Calculated properties

HSE06@PBE gives CuAu-ordered Al<sub>0.5</sub>Ga<sub>0.5</sub>As a calculated largest E<sub>g</sub> near the Fermi energy of 1.571 eV and a calculated gap between the highest occupied and lowest unoccupied levels of 1.571 eV.
HSE06@PBE gives a substitutional phosphorus impurity at the selenium site in ordered MgSe<sub>0.25</sub>Te<sub>0.75</sub> (space group No. 115) (1 in 4) a calculated largest E<sub>g</sub> near the Fermi energy of 1.855 eV, a calculated gap between the highest occupied and lowest unoccupied levels of 1.010 eV, a total magnetic moment per cell of 1 μ_B and a highest spin magnetic moment among all atomic sites of 0.203 μ_B.
GFN1-xTB (tight binding) predicts that a substitutional bismuth impurity at the silicon site (site 3 of 4) in ordered Sn<sub>0.2</sub>Si<sub>0.8</sub>C (space group No. 160) (1 in 16) has a calculated largest E<sub>g</sub> near the Fermi energy of 1.446 eV and a calculated gap between the highest occupied and lowest unoccupied levels of 0.000 eV.
r²SCAN gives a neutral Te-on-Ga antisite in a sheet of GaTe (36-atom cell) a calculated largest E<sub>g</sub> near the Fermi energy of 0.622 eV and a calculated gap between the highest occupied and lowest unoccupied levels of 0.000 eV.
optB88-vdW predicts that a neutral N vacancy in AlBNP (space group R3m) (28-atom cell) has a calculated largest E<sub>g</sub> near the Fermi energy of 0.934 eV and a calculated gap between the highest occupied and lowest unoccupied levels of 0.000 eV.
PBE+SOC predicts that a substitutional sulfur impurity at the nitrogen site in ordered MgSn<sub>0.5</sub>Si<sub>0.5</sub>N<sub>2</sub> (space group No. 82) (25% S) has a calculated largest E<sub>g</sub> near the Fermi energy of 0.904 eV and a calculated gap between the highest occupied and lowest unoccupied levels of 0.000 eV.
PBEsol gives ordered Sn<sub>0.5</sub>Ge<sub>0.5</sub>S<sub>0.5</sub>Se<sub>0.5</sub> (space group No. 6) a calculated largest E<sub>g</sub> near the Fermi energy of 0.635 eV and a calculated gap between the highest occupied and lowest unoccupied levels of 0.635 eV.
HSE06 predicts that MoSeTe (space group No. 186) has a calculated largest E<sub>g</sub> near the Fermi energy of 1.114 eV and a calculated gap between the highest occupied and lowest unoccupied levels of 1.114 eV.
r²SCAN+rVV10 gives a neutral vacant tin site (next to 6 Te) in Sn<sub>2</sub>GeSeTe<sub>2</sub> (space group No. 156) (24-atom cell) a calculated largest E<sub>g</sub> near the Fermi energy of 0.606 eV and a calculated gap between the highest occupied and lowest unoccupied levels of 0.000 eV.
r²SCAN predicts that InGa2AlO6 (space group R3) has a calculated largest E<sub>g</sub> near the Fermi energy of 3.366 eV and a calculated gap between the highest occupied and lowest unoccupied levels of 3.366 eV.
HSE06@PBE gives a neutral germanium antisite on the silicon site in Si<sub>2</sub>GeO<sub>6</sub> (space group No. 5) (36-atom cell) a calculated largest E<sub>g</sub> near the Fermi energy of 6.210 eV and a calculated gap between the highest occupied and lowest unoccupied levels of 6.210 eV.
r²SCAN+rVV10 predicts that a neutral Cs vacancy in CsK3IBr3 (space group Pm-3m) (32-atom cell) has a calculated largest E<sub>g</sub> near the Fermi energy of 4.636 eV and a calculated gap between the highest occupied and lowest unoccupied levels of 0.000 eV.
HSE06 predicts that boron on a lattice site in a sheet of carbon (12.5% B) (remark: doubtful: the moment doesn't fit the electron count, so bands are partly filled on this k-mesh) has a calculated largest E<sub>g</sub> near the Fermi energy of 0.242 eV, a calculated gap between the highest occupied and lowest unoccupied levels of 0.000 eV, a total magnetic moment per cell of 0.556 μ_B and a highest spin magnetic moment among all atomic sites of 0.105 μ_B.
PBEsol predicts that a substitutional strontium impurity at the potassium site (site 2 of 2) in dipotassium molybdate (space group No. 2) (1 in 8) (remark: doubtful: the moment doesn't fit the electron count, so bands are partly filled on this k-mesh) has a calculated largest E<sub>g</sub> near the Fermi energy of 4.060 eV and a calculated gap between the highest occupied and lowest unoccupied levels of 0.000 eV.
LDA gives Sb substituting for Ge (site 2 of 2) in Ge3Si3N8 (space group C2) (1 in 6) a calculated largest E<sub>g</sub> near the Fermi energy of 1.742 eV and a calculated gap between the highest occupied and lowest unoccupied levels of 0.000 eV.
LDA gives rutile-type nickel(II) fluoride a calculated largest E<sub>g</sub> near the Fermi energy of 0.823 eV and a calculated gap between the highest occupied and lowest unoccupied levels of 0.823 eV. Measurements on NiF2 (P42/mnm) find a band gap of 9.0 eV.
LDA predicts that strontium magnesium tungstate (space group No. 87) has a calculated largest E<sub>g</sub> near the Fermi energy of 3.027 eV and a calculated gap between the highest occupied and lowest unoccupied levels of 3.027 eV. In experiments on it, the optical gap is 3.6 eV (at room temperature, from the onset of optical absorption).
rev-vdW-DF2 gives a substitutional tantalum impurity at the lead site (site 2 of 2) in LiBiPb<sub>2</sub>O<sub>6</sub> (space group No. 146) (1 in 6) a calculated largest E<sub>g</sub> near the Fermi energy of 0.862 eV and a calculated gap between the highest occupied and lowest unoccupied levels of 0.000 eV.
PBE0@PBE gives a neutral sulfur antisite on the hafnium site (next to 6 Se) in ordered HfS<sub>0.5</sub>Se<sub>1.5</sub> (space group No. 156) (24-atom cell) a calculated largest E<sub>g</sub> near the Fermi energy of 1.730 eV and a calculated gap between the highest occupied and lowest unoccupied levels of 1.730 eV. Measurements on undoped HfS0.5Se1.5 (alloy, P-3m1) find a band gap of 1.35 eV (300 K, optical absorption edge).
HSE06 gives Sc2InN3 (space group P-3m1) a calculated largest E<sub>g</sub> near the Fermi energy of 1.547 eV and a calculated gap between the highest occupied and lowest unoccupied levels of 1.547 eV.
LDA predicts that a neutral aluminum antisite on the indium site (7-fold site) in ordered InGa<sub>0.5</sub>Al<sub>0.5</sub>O<sub>3</sub> (space group No. 8) (30-atom cell) has a calculated largest E<sub>g</sub> near the Fermi energy of 1.645 eV and a calculated gap between the highest occupied and lowest unoccupied levels of 1.645 eV.
revPBE+D3(BJ) predicts that a substitutional sulfur impurity at the bromine site in CuAgBr<sub>2</sub> (space group No. 115) (1 in 16) has a calculated largest E<sub>g</sub> near the Fermi energy of 1.067 eV and a calculated gap between the highest occupied and lowest unoccupied levels of 0.000 eV.
PBEsol gives a substitutional tin impurity at the gallium site (site 2 of 2) in ScInGa<sub>2</sub>O<sub>6</sub> (space group No. 146) (25% Sn) a calculated largest E<sub>g</sub> near the Fermi energy of 1.806 eV and a calculated gap between the highest occupied and lowest unoccupied levels of 0.000 eV.
AM05 gives ordered BaZr<sub>0.5</sub>Ti<sub>0.5</sub>O<sub>3</sub> (space group No. 225) a calculated largest E<sub>g</sub> near the Fermi energy of 2.311 eV and a calculated gap between the highest occupied and lowest unoccupied levels of 2.311 eV. Experiment gives BaZr0.5Ti0.5O3 (alloy, Pm-3m) a band gap of 3.3 eV (diffuse reflectance).